First-principles data

Na2Hf2O5 (sodium hafnium oxide) in No. 12, under uniaxial strain of -0.75% in the [100] direction by DD-PBE0 => calculated minimum direct band gap 6.600 eV
Zn3InGaS6 (zinc indium gallium sulfide) in No. 160 by HSE06 => effective mass of electrons 0.25 m_0
Pt4Pd6LiAu intermetallic in No. 139 by HSE12s => mean atomic volume 14.9 Å³/atom
CrMoPt8 intermetallic in No. 83 by r2SCAN+rVV10 => density of states within about 0.2 eV of the Fermi energy 1.012 states/eV per atom, spin polarisation of the electronic states near the Fermi level 9.03 %, maximum site-projected spin moment 3.046 μB
Pt2RhCu5 in I4/mmm by HSE06 => calculated Eg 0.00 eV
ordered Cd0.75Zn0.25O in No. 6 by SOGGA11 => calculated Eg 0.43 eV; vs experiment: Cd0.75Zn0.25O (alloy, Fm-3m): optical gap 2.8 eV
chalcopyrite AgTlSe2 by PBEsol => mean atomic volume 28.4 Å³/atom; vs experiment: AgTlSe2 (P-31m): volume 28.01 Å³/atom (diffraction)
RuCu3 in I4/mmm by PET-MAD-S 1.6 (machine-learned potential) => arithmetic mean of the Voigt and Reuss shear moduli 57.29 GPa, Hill-averaged Young's modulus 155.3 GPa, C11 214.3 GPa, C12 152.6 GPa, C13 166.5 GPa, C33 209.7 GPa
ZrRhSb in F-43m, +0.5% biaxial strain in the (110) plane by HSE06 => calculated minimum direct band gap 2.467 eV
Fr2RbH3 (francium rubidium hydride) in No. 139, (100) plane strained biaxially by -1% by PBEsol => lowest optical phonon frequency at Γ (imaginary shown as negative) 23.91 cm-1, ε∞ (isotropic average) 3.601, n∞ (orientational average) 1.898
Nb5Si (niobium silicide) in No. 65 by r2SCAN => lowest optical phonon frequency at Γ (imaginary shown as negative) 97.85 cm-1
BeAg2TiSe4 (beryllium silver titanium selenide) in No. 82 by HISS+SOC => calculated minimum direct band gap 2.724 eV, directionally averaged hole effective mass (harmonic mean) 1.183 m_0